First-principles data

compound & space group & method & r2SCAN electronic dielectric constant & measured \\
\hline
ordered Hf$_{0.5}$Zr$_{0.5}$FeRuSi & No. 115 & DFT-r2SCAN & 26.03 & - \\
ordered CuAl$_5$Te$_{0.25}$S$_{7.75}$ & No. 160 & DFT-r2SCAN & 6.25 & - \\
MgSO4 & Pnma & DFT-r2SCAN & 2.47 & - \\
BaAgCuGeS$_4$ & No. 82 & DFT-r2SCAN & 6.41 & - \\
LiAg$_5$Br$_6$ & No. 156 & DFT-r2SCAN & 3.88 & - \\
rock-salt calcium polonide & - & DFT-r2SCAN & 6.80 & - \\
GeNF & No. 164 & DFT-r2SCAN & 3.40 & - \\
MgZnGe2AsP3 & P1 & DFT-r2SCAN & 9.99 & - \\
Be$_2$PoTe & No. 122 & DFT-r2SCAN & 7.60 & - \\
Ca$_3$LaH$_9$ & No. 8 & DFT-r2SCAN & 4.29 & - \\
CuHgZnAlTe$_4$ & No. 82 & DFT-r2SCAN & 9.53 & - \\
ordered CuAlTe$_{0.5}$S$_{1.5}$ & No. 5 & DFT-r2SCAN & 6.75 & - \\
Li5TlO4 & P42/nmc & DFT-r2SCAN & 3.68 & - \\
boron nitride (BN) & No. 194 & DFT-r2SCAN & 3.60 & electronic permittivity = 2.86 (hexagonal (hBN), along c, optical measurements) \\
AcZrO$_2$N & No. 33 & DFT-r2SCAN & 5.81 & - \\
V2W2O11 & P-1 & DFT-r2SCAN & 5.74 & - \\